Within revPBE, hexagonal C2 Si1 V1 [P6_3mc] (remark: doubtful: it includes the strain energy of another functional's geometry) is found to have a ΔHf of 0.1 eV atom⁻¹.
Within r2SCAN+rVV10, cubic Na3 O4 Sb1 [P-43n] is found to have a volume per atom of 15 Å^3/atom. As measured, Na3 O4 Sb1 (P2/c) has a volume of 12.21 Å³/atom (diffraction).
monoclinic Al1 As4 Ga3 [Pm] (-2% (001) biaxial strain) was studied in GFN1-xTB (tight binding), where its total energy per atom referenced to zero strain equals 8.038 meV/atom and its average in-plane stress (σxx + σyy)/2 (tensile > 0) equals -2.862 GPa.
Within HSE03, monoclinic Si7 Sn1 [Pm] (+0.75% (100) biaxial strain) is found to have a theoretical direct band gap of 0.488 eV.
Within PBE+D4, cubic Cs2 F6 Si1 [Fm-3m] (+2% strain along [111], no Poisson relaxation) is found to have a theoretical direct band gap of 7.143 eV.
ZrPtS4 [P2/m] (+1.6% biaxial strain in the (100) plane) was studied in PBE+D3(BJ), where its maximum first-shell Zr–neighbour separation r_max equals 2.567 angstrom and its out-of-plane strain ε⊥ for the (100) orientation equals -1.363 %.
trigonal Hf1 S4 Ti1 [P-3m1] was studied in PBE+D3(BJ), where its Voigt–Reuss–Hill shear modulus equals 31.22 GPa, its VRH-averaged elastic modulus E equals 74.96 GPa, its single-crystal elastic constant C11 equals 146.8 GPa, its single-crystal elastic constant C12 equals 27.54 GPa, its single-crystal elastic constant C13 equals 8.62 GPa and its single-crystal elastic constant C33 equals 49.16 GPa.
Within PET-OMat-S (machine-learned potential), monoclinic S2 Se1 Sn4 Te1 [Pm] (remark: doubtful: it includes the strain energy of another functional's geometry) is found to have a ΔHf of -0.4 eV atom⁻¹.
Within PET-MAD-S 1.6 (machine-learned potential), orthorhombic Ge3 Hf1 O8 [Cmmm] (-1.2% (001) biaxial strain) is found to have a volume per atom of 10 Å^3/atom.
monoclinic C1 Ge1 Na4 S6 [Cm] was studied in PBE (remark: without LO-TO splitting), where its maximum zone-center phonon frequency (no LO-TO splitting) equals 931 cm-1.
Within r2SCAN, rhombohedral In1 N2 Sc1 [R-3m] is found to have an effective mass of electrons of 0.73 mₑ.
Sn4GeS3Te2 [R3m] (+0.5% biaxial strain in the (0001) plane) was studied in PBE, where its unit-cell edge length a equals 4.247 angstrom, its cell length c equals 52.34 angstrom, its ρ equals 5.476 g cm⁻³, its mean NN distance equals 2.906 angstrom, its minimum first-shell distance around S equals 2.738 angstrom and its maximum first-shell S–neighbour separation r_max equals 3.069 angstrom.
trigonal S3 Se1 Zr2 [P3m1] was studied in PBE+D3(BJ), where its effective mass of electrons equals 0.55 mₑ.
Within MACE-MPA-0 (machine-learned potential), orthorhombic In1 N6 Sc4 Y1 [Amm2] (-2.4% (001) biaxial strain) is found to have a total energy per atom referenced to zero strain of 10.83 meV/atom and an average in-plane stress (σxx + σyy)/2 (tensile > 0) of -5.232 GPa.
Within HSEsol, orthorhombic Mo2 Si6 W1 [C222] (+0.75% (010) biaxial strain) is found to have a theoretical direct band gap of 1.096 eV.
Within revPBE, tetragonal As1 Li1 [P4/mmm] is found to have a volume per atom of 17 Å^3/atom. In the lab, As1 Li1 (P21/c) shows a volume of 18.01 Å³/atom (diffraction).